DFT results

r²SCAN gives Sn4Si3 (space group No. 160) (biaxial ε_∥ = +1%, (0001) plane) an a of 4.343 angstrom, a lattice parameter c of 73.92 angstrom, a density of 4.614 g cm⁻³, an average nearest-neighbor distance ⟨d_NN⟩ of 2.604 angstrom, a shortest Sn–neighbor distance in the first coordination shell of 2.601 angstrom and a distance from tin to the furthest atom in its first coordination sphere of 2.832 angstrom.
r2SCAN+D3(BJ) predicts that NbPt3S8 (space group No. 164) (biaxial ε_∥ = +3.6%, (0001) plane) has an a of 3.633 angstrom, a lattice parameter c of 20.31 angstrom, a density of 6.685 g cm⁻³, an average nearest-neighbor distance ⟨d_NN⟩ of 2.436 angstrom, a shortest Pt–neighbor distance in the first coordination shell of 2.403 angstrom and a distance from platinum to the furthest atom in its first coordination sphere of 2.408 angstrom.
GGA-PBEsol predicts that IrCo3Ni (space group No. 44) has an a of 2.553 angstrom, a lattice parameter b of 3.503 angstrom, a lattice parameter c of 12.47 angstrom, a density of 12.73 g cm⁻³, an average nearest-neighbor distance ⟨d_NN⟩ of 2.421 angstrom and a shortest Ni–neighbor distance in the first coordination shell of 2.376 angstrom.
GGA-PBEsol gives Ni2Fe2Co2Pd (space group No. 6) (Pm atomic arrangement with 46% mixed pairs) an a of 4.362 angstrom, a lattice parameter b of 2.539 angstrom, a lattice parameter c of 14.46 angstrom, a density of 9.465 g cm⁻³, an average nearest-neighbor distance ⟨d_NN⟩ of 2.474 angstrom and a conventional unit cell angle β of 96.41 deg.
rev-vdW-DF2 gives GeSeS (space group No. 115) an a of 3.610 angstrom, a lattice parameter c of 11.01 angstrom, a density of 4.250 g cm⁻³ and an average nearest-neighbor distance ⟨d_NN⟩ of 2.337 angstrom. Experimentally, GeSeS (β) has a density of 3.6 g/cm³ (after shock compression).
r2SCAN+rVV10 gives Pb4Sb6S13 (space group P1) an a of 4.019 angstrom, a lattice parameter b of 16.46 angstrom, a lattice parameter c of 17.43 angstrom, a density of 5.750 g cm⁻³, an average nearest-neighbor distance ⟨d_NN⟩ of 2.559 angstrom and a shortest Sb–neighbor distance in the first coordination shell of 2.426 angstrom. Experiment gives Pb4Sb6S13 (robinsonite, triclinic, P-1) a density of 5.63 g/cm³ (direct density measurement).
GGA-PBEsol predicts that Mn5CoSn6 (space group No. 71) has an a of 5.289 angstrom, a lattice parameter b of 8.770 angstrom, a lattice parameter c of 9.134 angstrom, a density of 8.200 g cm⁻³ and an average nearest-neighbor distance ⟨d_NN⟩ of 2.645 angstrom.
r²SCAN predicts that Ta2RuPt (space group Cmmm) (-0.8% uniaxial strain along [001]) has an a of 7.580 angstrom, a lattice parameter b of 8.160 angstrom, a lattice parameter c of 4.140 angstrom, a density of 17.07 g cm⁻³, an average nearest-neighbor distance ⟨d_NN⟩ of 2.727 angstrom and a shortest Pt–neighbor distance in the first coordination shell of 2.784 angstrom.
r²SCAN gives Ti4InPbN2 (space group P-6m2) an a of 3.168 angstrom, a lattice parameter c of 13.69 angstrom, a density of 7.555 g cm⁻³, an average nearest-neighbor distance ⟨d_NN⟩ of 2.328 angstrom, a shortest N–neighbor distance in the first coordination shell of 2.102 angstrom and a distance from nitrogen to the furthest atom in its first coordination sphere of 2.104 angstrom.
HSE gives N-Nb2O5 (biaxial ε_∥ = -3.6%, (001) plane) an a of 27.62 angstrom, a lattice parameter b of 3.649 angstrom, a lattice parameter c of 17.68 angstrom, a density of 4.779 g cm⁻³, an average nearest-neighbor distance ⟨d_NN⟩ of 1.826 angstrom and a shortest O–neighbor distance in the first coordination shell of 1.728 angstrom. When unstrained Nb2O5 (phase not stated) is measured, the density is 4.47 g/cm³.
r2SCAN+D3(BJ) predicts that RbTaH6 (space group Pmmm) (at 2.5 GPa) has an a of 3.198 angstrom, a lattice parameter b of 3.959 angstrom, a lattice parameter c of 6.836 angstrom, a density of 5.228 g cm⁻³ and an average nearest-neighbor distance ⟨d_NN⟩ of 1.966 angstrom.
r²SCAN gives TiAl3-type Pd3In (biaxial ε_∥ = -2%, (001) plane) an a of 4.044 angstrom, a lattice parameter c of 7.778 angstrom, a density of 11.33 g cm⁻³, an average nearest-neighbor distance ⟨d_NN⟩ of 2.805 angstrom, a shortest Pd–neighbor distance in the first coordination shell of 2.805 angstrom and a distance from palladium to the furthest atom in its first coordination sphere of 2.859 angstrom. In experiments on unstrained Pd3In (I4/mmm), a = 4.1, c = 7.476 Å.
r2SCAN+D3(BJ) gives TiPt2S5Se (space group No. 156) an a of 3.526 angstrom, a lattice parameter c of 16.20 angstrom, a density of 6.450 g cm⁻³, an average nearest-neighbor distance ⟨d_NN⟩ of 2.411 angstrom, a shortest Ti–neighbor distance in the first coordination shell of 2.422 angstrom and a distance from titanium to the furthest atom in its first coordination sphere of 2.567 angstrom.
r²SCAN gives Ga2Al2NAs3 (space group P-4m2) (+0.75% biaxial strain in the (001) plane) an a of 3.846 angstrom, a lattice parameter c of 10.62 angstrom, a density of 4.567 g cm⁻³, an average nearest-neighbor distance ⟨d_NN⟩ of 2.309 angstrom, a shortest As–neighbor distance in the first coordination shell of 2.412 angstrom and a distance from arsenic to the furthest atom in its first coordination sphere of 2.424 angstrom.
r²SCAN predicts that In7N2PAs4 (space group No. 44) (under 1.5 GPa pressure) has an a of 4.068 angstrom, a lattice parameter b of 4.070 angstrom, a lattice parameter c of 39.48 angstrom, a density of 5.908 g cm⁻³, an average nearest-neighbor distance ⟨d_NN⟩ of 2.439 angstrom and a shortest As–neighbor distance in the first coordination shell of 2.579 angstrom.
r2SCAN+D3(BJ) gives ZrTaSnS6 (space group No. 8) (biaxial ε_∥ = +1%, (001) plane) an a of 13.41 angstrom, a lattice parameter b of 3.593 angstrom, a lattice parameter c of 8.559 angstrom, a density of 4.847 g cm⁻³, an average nearest-neighbor distance ⟨d_NN⟩ of 2.501 angstrom and a shortest Sn–neighbor distance in the first coordination shell of 2.561 angstrom.
r²SCAN predicts that CaGaSn (space group No. 194) (under 3 GPa pressure) has an a of 4.414 angstrom, a lattice parameter c of 17.17 angstrom, a density of 5.240 g cm⁻³, an average nearest-neighbor distance ⟨d_NN⟩ of 2.825 angstrom, a shortest Ca–neighbor distance in the first coordination shell of 2.929 angstrom and a distance from calcium to the furthest atom in its first coordination sphere of 3.206 angstrom.
r²SCAN gives SrMg2Cu (space group No. 63) an a of 4.321 angstrom, a lattice parameter b of 11.31 angstrom, a lattice parameter c of 8.273 angstrom, a density of 3.284 g cm⁻³ and an average nearest-neighbor distance ⟨d_NN⟩ of 2.873 angstrom.
r²SCAN predicts that NiAu2 (space group C2/m) (at 16 GPa) has an a of 9.249 angstrom, a lattice parameter b of 2.797 angstrom, a lattice parameter c of 7.088 angstrom, a density of 17.81 g cm⁻³ and an average nearest-neighbor distance ⟨d_NN⟩ of 2.507 angstrom.
r2SCAN+D3(BJ) gives ordered Hf0.75Ti0.25SSe (space group No. 164) (biaxial ε_∥ = +0.5%, (0001) plane) an a of 3.653 angstrom, a lattice parameter c of 23.93 angstrom, a density of 6.170 g cm⁻³, an average nearest-neighbor distance ⟨d_NN⟩ of 2.575 angstrom, a shortest Se–neighbor distance in the first coordination shell of 2.573 angstrom and a distance from selenium to the furthest atom in its first coordination sphere of 2.642 angstrom.
GGA-PBEsol predicts that Cr3FeCo4 (space group No. 139) (biaxial ε_∥ = +1.5%, (001) plane) (remark: doubtful) has an a of 3.512 angstrom, a lattice parameter c of 13.72 angstrom, a density of 8.780 g cm⁻³, an average nearest-neighbor distance ⟨d_NN⟩ of 2.449 angstrom, a shortest Cr–neighbor distance in the first coordination shell of 2.448 angstrom and a distance from chromium to the furthest atom in its first coordination sphere of 2.484 angstrom.
GGA-PBEsol predicts that Zr4CrN5 (space group No. 166) has an a of 3.183 angstrom, a lattice parameter c of 37.92 angstrom, a density of 7.292 g cm⁻³, an average nearest-neighbor distance ⟨d_NN⟩ of 2.213 angstrom, a shortest N–neighbor distance in the first coordination shell of 2.113 angstrom and a distance from nitrogen to the furthest atom in its first coordination sphere of 2.283 angstrom.
r²SCAN gives Zr2Ti3Ge4 (space group No. 14) (biaxial ε_∥ = +2.4%, (001) plane) an a of 7.116 angstrom, a lattice parameter b of 7.101 angstrom, a lattice parameter c of 6.730 angstrom, a density of 6.432 g cm⁻³, an average nearest-neighbor distance ⟨d_NN⟩ of 2.632 angstrom and a shortest Ge–neighbor distance in the first coordination shell of 2.585 angstrom.
r²SCAN predicts that Hf2InC MAX phase (-2% uniaxial deformation along [1-100]) has an a of 3.264 angstrom, a lattice parameter c of 14.84 angstrom, a density of 11.60 g cm⁻³, an average nearest-neighbor distance ⟨d_NN⟩ of 2.460 angstrom, a shortest C–neighbor distance in the first coordination shell of 2.237 angstrom and a distance from carbon to the furthest atom in its first coordination sphere of 2.263 angstrom. Experiment gives unstrained Hf2InC (P63/mmc) a = 3.31 Å (powder, X-ray diffraction) and a density of 11.57 g/cm³ (theoretical density from lattice parameters).
r²SCAN predicts that TiVB2 (space group No. 26) (under 5 GPa pressure) has an a of 2.975 angstrom, a lattice parameter b of 4.424 angstrom, a lattice parameter c of 5.838 angstrom, a density of 5.206 g cm⁻³, an average nearest-neighbor distance ⟨d_NN⟩ of 2.021 angstrom and a shortest B–neighbor distance in the first coordination shell of 1.777 angstrom.
rVV10 gives TiTaSTe3 (space group No. 156) an a of 3.680 angstrom, a lattice parameter c of 13.29 angstrom, a density of 6.854 g cm⁻³ and an average nearest-neighbor distance ⟨d_NN⟩ of 2.706 angstrom.
r²SCAN predicts that ordered Hf1.5Zr0.5BiAs (space group No. 156) has an a of 3.948 angstrom, a lattice parameter c of 13.39 angstrom, a density of 10.98 g cm⁻³ and an average nearest-neighbor distance ⟨d_NN⟩ of 2.747 angstrom.
r2SCAN+D3(BJ) predicts that C16H11IO (space group No. 1) (under 2 GPa pressure) has an a of 3.774 angstrom, a lattice parameter b of 6.855 angstrom, a lattice parameter c of 11.45 angstrom, a density of 2.091 g cm⁻³, an average nearest-neighbor distance ⟨d_NN⟩ of 1.179 angstrom and a shortest C–neighbor distance in the first coordination shell of 1.077 angstrom.
r²SCAN gives V7Cr6 (space group R-3m) an a of 4.692 angstrom, a lattice parameter c of 25.88 angstrom, a density of 6.750 g cm⁻³, an average nearest-neighbor distance ⟨d_NN⟩ of 2.424 angstrom, a shortest V–neighbor distance in the first coordination shell of 2.298 angstrom and a distance from vanadium to the furthest atom in its first coordination sphere of 2.959 angstrom.
r²SCAN predicts that Au6CuAl2 (space group No. 12) has an a of 10.23 angstrom, a lattice parameter b of 4.722 angstrom, a density of 14.64 g cm⁻³, an average nearest-neighbor distance ⟨d_NN⟩ of 2.612 angstrom, a conventional unit cell angle β of 127.3 deg and a shortest Al–neighbor distance in the first coordination shell of 2.563 angstrom.
HSE06+D3 gives CO2 (space group No. 62) (under 3 GPa pressure) (remark: doubtful: two programs disagree under rVV10) an a of 8.618 angstrom.
HSE predicts that RuAsSe (space group No. 4) has an a of 6.059 angstrom, a lattice parameter b of 6.056 angstrom, a lattice parameter c of 6.145 angstrom, a density of 8.156 g cm⁻³, an average nearest-neighbor distance ⟨d_NN⟩ of 2.417 angstrom and a conventional unit cell angle β of 112.9 deg. Experiment gives RuAsSe (arsenopyrite type, P21/c) a density of 8.11 g/cm³ (298 K, X-ray density).